[revPBE] thallium bismuth selenide (TlBiSe2) in #166, -1% isotropic strain within the (0001) plane: cell volume per atom = 32 Å3/atom
[PBE0] beta-copper(I) chloride: calculated Eg = 2.4 eV [measured: CuCl (γ): band gap = 3.4 eV (direct)]
[PBEsol] ordered Sn0.5Si0.5O2 in #65, +1% [001] uniaxial strain, lateral dimensions fixed: E(ε) − E(0) = 1.396 meV per atom, σ (uniaxial, tension positive) = 4.790 GPa
[MACE-MPA-0 (machine-learned potential)] double perovskite Ba2MgWO6 in Fm-3m, -3% uniaxial strain along [001]: E(ε) − E(0) = 5.895 meV per atom, σ (uniaxial, tension positive) = -4.737 GPa
[PBE] naquite (iron monosilicide), +2% isotropic strain within the (111) plane: lowest Γ-point phonon frequency excluding acoustic modes (imaginary reported as negative) = 202.4 1/cm
[PET-OMat-S (machine-learned potential)] tungsten dinitride (WN2) in #194 (remark: without LO-TO splitting): highest-frequency Γ mode without LO–TO splitting = 1078 1/cm
[PET-OMat-S (machine-learned potential)] CdHgSeTe in #25: incompressibility = 38 GPa
[RPBE] ordered Ga0.75Al0.25N in #6, -3% isotropic strain within the (001) plane: CBM effective mass = 0.23 m_0
[SevenNet-l3i5 (machine-learned potential)] Pt3NiSi4 in Pmc21, +0.75% biaxial strain in the (001) plane: cell volume per atom = 15 Å3/atom
[GLLB-SC] barium zirconate (BaZrO3) in #140 (remark: doubtful): hole effective mass (harmonic mean over directions) = 1.551 m_0
[r²SCAN] EuSrO2 (europium strontium oxide) in #10: electronic density of states near the Fermi level (within about 0.4 eV) = 0.434 states/eV per atom, near-EF spin polarization = 81.05 %, largest local spin magnetic moment μ_spin = 6.662 Bohr magnetons
[revPBE] TiWN in P3m1, +3% uniaxial strain along [0001], other dimensions held: electronic density of states near the Fermi level (within about 0.2 eV) = 0.472 states/eV per atom, avg. Fermi velocity vF = 5.001 10⁵ m/s
[PBE] Co3RhAl4 intermetallic in #229, fixed Ru3RhAl4 cell: magnetic moment = 0.0 μB/atom
[PBE] Hf5ZrN6 (hafnium zirconium nitride) in #10: electronic density of states near the Fermi level (within about 0.4 eV) = 0.288 states/eV per atom
[r²SCAN+rVV10] Cd2SnMgS4 (cadmium tin magnesium sulfide) in #25: calculated Eg = 1.4 eV
[PBEsol] ordered Hg0.25Zn0.75S in #115 (remark: without LO-TO splitting): highest-frequency Γ mode without LO–TO splitting = 320 1/cm
[PBEsol] antifluorite Rb2Se in Fm-3m: melting point = 924.1 K [measured: melting point = 733 °C (antifluorite)]
[PBEsol] Ir2Ag2AlAs (iridium silver aluminum arsenide) in #99: formation energy from the elements = -0.2 eV/atom
[PBEsol] ThCr2Si2-type BaRu2As2 in #139: electronic density of states near the Fermi level (within about 0.2 eV) = 0.361 states/eV per atom
[PBEsol] GaAl2P2As in #44: hole effective mass (harmonic mean over directions) = 0.261 m_0
[GFN1-xTB (tight binding)] ordered Si0.5Ge0.5 in #156, -0.75% isotropic strain within the (0001) plane (remark: without LO-TO splitting): highest-frequency Γ mode without LO–TO splitting = 388 1/cm [measured: Si0.5Ge0.5 (diamond-type random alloy, Fd-3m): highest zone-centre phonon = 490 cm⁻¹ (film, 300 K, Raman scattering)]
[PBE+D3(BJ)] 3R-indium monoselenide: calculated minimum direct energy gap = 0.279 eV [measured: smallest direct gap = 1.35 eV (rhombohedral)]
[optB86b-vdW] Hf2WC3 (hafnium tungsten carbide) in #139: electronic density of states near the Fermi level (within about 0.2 eV) = 0.355 states/eV per atom
[rev-vdW-DF2] Hf2S2SeTe in #8: electronic density of states near the Fermi level (within about 0.4 eV) = 0.185 states/eV per atom
[PBE] Ni3Cu3Sn2 intermetallic in #6, P = 9 GPa: distance from Ni to its farthest first-shell neighbor = 2.805 Å, ΔV/V = -5.568 %
[PET-OMat-S (machine-learned potential)] Be3NBi in Pmmm: formation energy from the elements = 0.0 eV/atom
[PBEsol] ordered Ta0.5Nb0.5C in #8: electronic density of states near the Fermi level (within about 0.4 eV) = 0.336 states/eV per atom
[PBE+D3(BJ)] ZnSnO3 in R3c, +3% biaxial strain in the (0001) plane, other dimensions held: hole effective mass (harmonic mean over directions) = 3.556 m_0, E(ε) − E(0) = 26.50 meV per atom, direction-averaged in-plane stress σip (positive for tension) = 11.21 GPa
[PBEsol] cubic lead zirconate: Hill-averaged shear modulus GH = 82.29 GPa, isotropic Young's modulus in the Voigt–Reuss–Hill (VRH) scheme = 212.6 GPa, C11 = 327.3 GPa, C12 = 91.26 GPa, C44 = 64.42 GPa [measured: C11 = 180 GPa (cubic perovskite, single crystal, paraelectric phase, just above Tc, slightly clamped, Brillouin light scattering), C44 = 71.3 GPa (cubic perovskite, single crystal, paraelectric phase, about 151 K above the antiferroelectric transition, Brillouin light scattering)]
[PBE] Co3Ag3Sn2 intermetallic in #160, ferromagnetically ordered: lattice parameter a = 4.425 Å, c-axis lattice parameter = 23.65 Å, ρ = 9.167 g/cm3, mean nearest-neighbour (NN) spacing = 2.613 Å
[rigid-ion Morse (force field)] Sc2GeSnO7 in #8 (remark: doubtful: it relaxed to a cell whose proportions differ from the given one's by over 8%): cell volume per atom = 14 Å3/atom
[PBEsol] CdAg in Pm-3m: C44 = 58.65 GPa, isotropic Poisson ratio (VRH) = 0.400